DFT results

At the HSE06@PBE level, 2H-MoTe2 (No. 194) ((0001) biaxial strain, ε∥ = +2%, ε⊥ = 0) shows a computed min. direct gap of 1.371 eV. As measured, unstrained MoTe2 (P63/mmc) has a smallest direct gap of 1.06 eV (spectroscopic ellipsometry).
According to PBEsol, ordered Sc0.5In0.5N (No. 166) (-0.8% biaxial strain parallel to (0001)) (remark: without LO-TO splitting) has a highest Γ-point phonon frequency of 591 1/cm.